Calculated properties

With DFT-PBEsol, we obtain for O<sub>2</sub>Ti [P4<sub>2</sub>/nmc, #137] (remark: without LO-TO splitting) a highest phonon wavenumber at q = 0 (without LO–TO splitting) of 674 1/cm. In the lab, O2Ti (rutile, P42/mnm) shows a highest zone-centre phonon of 826 cm⁻¹ (single crystal, B2g mode).

Calculations on Si [C2/m] (+0.8% biaxial strain in the (001) plane) with modified Tersoff (force field) (remark: without LO-TO splitting) yield a highest phonon wavenumber at q = 0 (without LO–TO splitting) of 611 1/cm. When unstrained Si (diamond cubic, Fd-3m) is measured, the highest zone-centre phonon is 520 cm⁻¹ (single crystal, micro-Raman).

With PET-OMAD-S (machine-learned potential), we obtain for BiO<sub>2</sub>ScTe [I4mm, #107] (-2% equibiaxial strain in (110)) (remark: without LO-TO splitting) a highest phonon wavenumber at q = 0 (without LO–TO splitting) of 496 1/cm.

Calculations on Nowotny–Juza LiNZn (+0.8% equibiaxial strain in (110)) with PBE+D3 (remark: without LO-TO splitting) yield a highest phonon wavenumber at q = 0 (without LO–TO splitting) of 534 1/cm.

Calculations on InScN2 [P3m1] with DFT-PBEsol (remark: without LO-TO splitting) yield a highest phonon wavenumber at q = 0 (without LO–TO splitting) of 560 1/cm.

Calculations on B<sub>2</sub>GaN<sub>2</sub>P [Cm, #8] with DFT (LDA) (remark: without LO-TO splitting) yield a highest phonon wavenumber at q = 0 (without LO–TO splitting) of 1224 1/cm.

Calculations on LiS<sub>2</sub>Ta [P6<sub>3</sub>/mmc, #194] with DFT-PBE (remark: without LO-TO splitting) yield a highest phonon wavenumber at q = 0 (without LO–TO splitting) of 610 1/cm.

Calculations on GeSi [R-3m, #166] (+1% equibiaxial strain in (10-10)) with GFN1-xTB (tight binding) (remark: without LO-TO splitting) yield a highest phonon wavenumber at q = 0 (without LO–TO splitting) of 429 1/cm. As measured, Si0.5Ge0.5 (diamond-type random alloy, Fd-3m) has a highest zone-centre phonon of 490 cm⁻¹ (film, 300 K, Raman scattering).

Calculations on CdTe<sub>2</sub>Zn [P3m1, #156] with DFT-PBE (remark: without LO-TO splitting) yield a highest phonon wavenumber at q = 0 (without LO–TO splitting) of 164 1/cm.

Calculations on AlBN<sub>2</sub> [P3m1, #156] with DFT-PBE (remark: without LO-TO splitting) yield a highest phonon wavenumber at q = 0 (without LO–TO splitting) of 1015 1/cm.

Calculations on S<sub>2</sub>Zr [P4<sub>2</sub>/nmc, #137] with MACE-MPA-0 (machine-learned potential) (remark: without LO-TO splitting) yield a highest phonon wavenumber at q = 0 (without LO–TO splitting) of 328 1/cm. Measurements on S2Zr (P-3m1) find a highest zone-centre phonon of 335 cm⁻¹ (Raman at room temperature).

Calculations on N<sub>2</sub>ScY [P4/mmm, #123] with DFT (LDA) (remark: without LO-TO splitting) yield a highest phonon wavenumber at q = 0 (without LO–TO splitting) of 542 1/cm.